Simulation summary

| Crystal | Space group | System | Theory | Result | measured |
|---|---|---|---|---|---|
| monoclinic ordered BaSn0.5Ge0.5O3 | P2_1, #4 | - | DFT-PBEsol | lowest optical-branch frequency at the BZ center (negative for an imaginary mode) 41.99 cm-1; relative permittivity ε_r (electronic contribution, averaged over directions) 3.577; orientationally averaged refractive index in the long-wavelength limit 1.891 | - |
| Al3AsSb2 | I-4m2 | +3% uniaxial strain along [001] | DFT-PBEsol | lowest optical-branch frequency at the BZ center (negative for an imaginary mode) 59.61 cm-1; average lattice thermal conductivity at 300 K 28.19 W/(m K); κ_L (⊥ c, 300 K) 30.27 W/(m K); mean phonon thermal conductivity κ_ph at 300 K, excluding phonon-isotope scattering 28.71 W/(m K) | - |
| Pd3TeSe5 | P3m1 | on the lattice of Pt3TeSe5 | r2SCAN+D3(BJ) | lowest optical-branch frequency at the BZ center (negative for an imaginary mode) 23.23 cm-1 | - |
| V3PtN | Pm-3m | - | DFT-r2SCAN | lowest optical-branch frequency at the BZ center (negative for an imaginary mode) 151.1 cm-1; electron-phonon coupling strength λ 0.755; electron MFP at 300 K 2.037 nm | - |
| rhombohedral Ba3Zn3SbAs2H3 | R3, #146 | - | PET-OMAD-S (machine-learned potential) | lowest optical-branch frequency at the BZ center (negative for an imaginary mode) 68.42 cm-1 | - |
| tetragonal CuHg2GaS4 | I-4, #82 | - | DFT-PBEsol | lowest optical-branch frequency at the BZ center (negative for an imaginary mode) 36.98 cm-1; average lattice thermal conductivity at 300 K 1.718 W/(m K); κ_L (⊥ c, 300 K) 1.801 W/(m K); c-axis lattice thermal conductivity at 300 K 1.552 W/(m K); mean phonon thermal conductivity κ_ph at 300 K, excluding phonon-isotope scattering 1.726 W/(m K) | - |
| Sr2AuAs | Fm-3m | - | vdW-DF | lowest optical-branch frequency at the BZ center (negative for an imaginary mode) 62.99 cm-1 | - |
| Co2RuSn | Fm-3m | - | DFT-r2SCAN | lowest optical-branch frequency at the BZ center (negative for an imaginary mode) 154.5 cm-1 | - |
| Pb2SeTe | P4/nmm | +0.8% biaxial strain in the (001) plane | GFN1-xTB (tight binding) | lowest optical-branch frequency at the BZ center (negative for an imaginary mode) -96.33 cm-1 | - |
| MgAgF4 | I4/mcm | - | PET-MAD-S 1.6 (machine-learned potential) | lowest optical-branch frequency at the BZ center (negative for an imaginary mode) -41.66 cm-1 | - |
| tetragonal Mg4IrCu | I422, #97 | under 5 GPa | DFT-HSE06 | lowest optical-branch frequency at the BZ center (negative for an imaginary mode) 116.2 cm-1 | - |
| gamma-Ge3N4 | Fd-3m | +1.5% uniaxial strain along [111] | DFT-PBEsol | lowest optical-branch frequency at the BZ center (negative for an imaginary mode) 144.5 cm-1; relative permittivity ε_r (electronic contribution, averaged over directions) 7.046; orientationally averaged refractive index in the long-wavelength limit 2.654; signed birefringence (n_ε − n_ω) 0.032 | unstrained Ge3N4 (Fd-3m): refractive index 2.4 (Brillouin scattering combined with laser ultrasonics) |
| MoN | P63/mmc | +1% uniaxial strain along [0001], other dimensions held | DFT-HSE06 | lowest optical-branch frequency at the BZ center (negative for an imaginary mode) 118.3 cm-1 | - |
| TaNbCu3Al3 | P4mm | - | DFT-PBEsol | lowest optical-branch frequency at the BZ center (negative for an imaginary mode) 113.1 cm-1; phonon-limited in-plane resistivity ρ_ab at 300 K 29.28 μΩ cm; phonon resistivity ρ_ph parallel to c at T = 300 K 65.38 μΩ cm; electron-phonon coupling strength λ 0.370; electron MFP at 300 K 4.486 nm | - |
| monoclinic LuSe2 | C2/m, #12 | - | DFT-r2SCAN | lowest optical-branch frequency at the BZ center (negative for an imaginary mode) 55.48 cm-1; relative permittivity ε_r (electronic contribution, averaged over directions) 7.817; orientationally averaged refractive index in the long-wavelength limit 2.796 | - |
| trigonal Sc2HfIr2 | P-3m1, #164 | +1.5% [11-20] uniaxial strain | PET-MAD-S 1.6 (machine-learned potential) | lowest optical-branch frequency at the BZ center (negative for an imaginary mode) 114.1 cm-1 | - |